Calculated properties

At the optB88-vdW level, YS (Fm3̄m, No. 225) (lattice parameters set to ScS values) shows a bulk modulus of 194 GPa. At the HSE06 level, InCaAs (P6₃/mmc, No. 194) shows a calculated band gap of 0.00 eV. According to r2SCAN, bcc Fe has a magnetic moment of 2.64 μB/atom. When it is measured, the saturation moment per atom is 2.22 μB (bulk). At the PBEsol level, a two-dimensional crystal of BiSnSbTe₄ shows a lattice constant a of 4.328 Å, a mean distance to the nearest neighbour of 3.056 Å and a height between the outermost atoms of 11.10 Å. At the MACE-MPA-0 (machine-learned potential) level, Sr₈Sb₄OH₂ (I4/mmm, No. 139) shows a shear modulus (Hill average) of 27.09 GPa, a Young's modulus (Hill average) of 65.65 GPa, an elastic constant C11 of 74.52 GPa, an elastic constant C12 of 20.00 GPa, an elastic constant C13 of 16.14 GPa and an elastic constant C33 of 88.67 GPa. According to PET-OMat-S (machine-learned potential), pyrochlore Mo₂Gd₂O₇ (uniaxially strained by -0.5% along [001]) has a volume of 13.0 Å³/atom. At the PBE level, ordered Ta₀.₅Nb₀.₅Ru₃ (P4/mmm, No. 123) ((001) in-plane biaxial strain of -0.8%) shows a calculated band gap of 0.00 eV. According to MACE-MPA-0 (machine-learned potential), HgCdSTe (R3m, No. 160) has a bulk modulus of 38 GPa. At the PBE+U level, Mn₂SrP₂O₁₀ (Fddd, No. 70) shows a volume of 11.9 Å³/atom. At the PBEsol level, Al6Sb5As (Pm) (+3% uniaxial strain along [100], other dimensions held) shows a calculated band gap of 0.52 eV. According to PET-OMAD-S (machine-learned potential), Al₅TaTi₂ (Pmm2, No. 25) has a shear modulus (Hill average) of 73.16 GPa and a Young's modulus (Hill average) of 181.5 GPa. At the SevenNet-0 (machine-learned potential) level, theta-TaN ((0001) in-plane biaxial strain of +1%) shows an energy relative to the unstrained cell of 3.828 meV/atom and a mean in-plane stress, positive in tension of 5.531 GPa. According to HSE03, TiCe₃O₈ (C2/m, No. 12) has a calculated band gap of 3.12 eV. At the r2SCAN level, NiNa₂Cl₄ (I4₁/amd, No. 141) (in the ferromagnetic phase) shows a formation energy of -1.47 eV/atom. According to MACE-MPA-0+D3(BJ) (machine-learned potential), HfSr₂GeO₆ (Fm3̄m, No. 225) has a formation energy of -3.11 eV/atom. At the WC level, a sheet of TaSe2 (+2% uniaxial strain in its plane, at right angles to a shortest lattice vector) shows a work function of 5.45 eV. According to PBE, Rh₉VNb₂ (P6₃/mmc, No. 194) has a lattice constant a of 5.489 Å and a lattice constant c of 13.33 Å. At the PBE0@PBE level, Bi₂OTeCl₂ (P4̄m2, No. 115) shows a calculated smallest direct gap of 2.408 eV. At the GW (G0W0 from PBE) level, rutile SnO₂ (+0.75% shear deformation between [100] and [001]) shows a calculated band gap of 1.73 eV. When SnO2 (P42/mnm) is measured, the band gap is 3.5 eV (n-type electrode). According to GW (G0W0 from PBE), rock-salt NaF (Fm3̄m, No. 225) has a calculated smallest direct gap of 10.91 eV. In the lab, it shows a band gap of 11.5 eV (approximate). According to LDA, NbSeTe (P3m1, No. 156) ((0001) in-plane biaxial strain of -1.2%) has a calculated band gap of 0.00 eV. At the PBE+D3(BJ) level, Hg₃K₂Ge₂Se₈ (C2, No. 5) shows a volume of 29.2 Å³/atom. Measurements on Hg3K2Ge2Se8 (Aea2) find a volume of 28.50 Å³/atom (diffraction). According to r2SCAN, Ga₂Y (P6/mmm, No. 191) has a volume of 20.8 Å³/atom. Experimentally, Ga2Y (P6/mmm) has a volume of 21.05 Å³/atom (diffraction). According to PBE+U, NbVO₄ (Pmma, No. 51) (in the ferromagnetic phase) has a calculated band gap of 0.34 eV.